fcc aluminium; r²SCAN; C44 50.32 GPa; Voigt-Reuss-Hill Poisson ratio ν<sub>VRH</sub> 0.290; isotropic aggregate V<sub>P</sub> 7.391 km/s; transverse acoustic velocity v<sub>T</sub> in polycrystalline form 4.022 km/s; Debye temperature derived from elastic moduli 531.6 K [experiment: C44 = 28.2 GPa (fcc, single crystal), Poisson's ratio = 0.34, longitudinal speed of sound = 6.42 km/s (approximate), transverse speed of sound = 3.13 km/s (at 5 MHz), Debye temperature = 428 K (low-temperature value)]
ZrSn<sub>2</sub>S<sub>3</sub>Se<sub>3</sub>, freestanding sheet; GGA-PBEsol; computed band gap E<sub>g</sub> 0.32 eV
rock-salt silver monochloride, (001) biaxial strain, ε<sub>∥</sub> = +1%, ε<sub>⊥</sub> = 0; LDA; computed band gap E<sub>g</sub> 0.58 eV [experiment: unstrained AgCl (Fm-3m): band gap = 3.25 eV (4.2 K, optical absorption)]
monoclinic WTi<sub>3</sub>Si<sub>2</sub>Ge<sub>2</sub> (space group Pm), -2.4% equibiaxial strain in (001); GGA-PBEsol; cell volume per atom 14.6 Å³/atom
cubic zinc monosulfide, -2.4% [110] uniaxial strain, lateral dimensions fixed; r²SCAN; computed band gap E<sub>g</sub> 2.76 eV [experiment: unstrained ZnS (sphalerite, F-43m): band gap = 3.6 eV]
orthorhombic BaSrF<sub>2</sub>Cl<sub>2</sub> (space group Imma), -1% uniaxial deformation along [010]; PBE+D3(BJ); CBM effective mass 0.56 mₑ
rhombohedral CoIrNi<sub>2</sub>Si<sub>8</sub> (space group R-3m), +2% [0001] uniaxial strain, lateral dimensions fixed; r²SCAN; computed band gap E<sub>g</sub> 0.00 eV
monoclinic LaLuTa<sub>2</sub>O<sub>8</sub> (space group C2), -3.6% equibiaxial strain in (100); GGA-PBEsol; CBM effective mass 1.28 mₑ
tetragonal SrBaZr<sub>2</sub>O<sub>6</sub> (space group P4/mmm); GGA-PBE; mass density 5.619 g cm⁻³; mean nearest-neighbor separation 2.275 Å; cell parameter a 5.949 Å; c-axis lattice parameter 4.204 Å; ⟨d⟩ from the Zr site to its 6 NNs 2.103 Å
rhombohedral CoSnS<sub>3</sub> (space group R3c), ferromagnetic; GGA-PBE; cell parameter a 6.222 Å; c-axis lattice parameter 16.43 Å; mass density 4.952 g cm⁻³; mean nearest-neighbor separation 2.364 Å
orthorhombic copper cobalt tin sulphide (space group Fmm2), +1% uniaxial deformation along [010]; GGA-PBEsol; maximum local spin moment 1.820 μB; elastic strain energy 0.436 meV atom⁻¹; stress along the uniaxial loading direction (positive for tension) 0.863 GPa
tetragonal CsKCdSe<sub>2</sub> (space group P-4m2); GW (G0W0@PBE); computed band gap E<sub>g</sub> 1.97 eV
trigonal Cd<sub>4</sub>S<sub>3</sub>Te (space group P3m1), -2.4% equibiaxial strain in (0001); r²SCAN (remark: without LO-TO splitting); top zone-centre optical mode 300 cm-1
cubic manganese mononitride (space group Fm-3m); GGA-PBEsol (remark: not the ground state); net spin moment 1.30 μ_B/atom
tetragonal Pb<sub>4</sub>S<sub>2</sub>SeTe (space group I-4m2); MACE-MPA-0 (machine-learned potential); ΔE<sub>f</sub> -0.49 eV atom⁻¹
monoclinic TiNb<sub>2</sub>TaO<sub>8</sub> (space group Pm), +2.4% equibiaxial strain in (010); GGA-PBE (remark: doubtful); maximum local spin moment 0.095 μB; elastic strain energy 12.26 meV atom⁻¹